Calculated properties

Li2NiAlO4 in C2/m, +1.5% biaxial strain in the (001) plane, other dimensions held by DFT-PBEsol → net magnetic moment μ 0.12 Bohr magnetons per atom
MgSiN2 in P3m1, no. 156 by HSEsol → calculated bandgap 2.73 eV; vs experimental value: MgSiN2 (wurtzite-type superstructure, orthorhombic, Pna21): band gap 5.6 eV (powder, X-ray absorption and emission spectroscopy)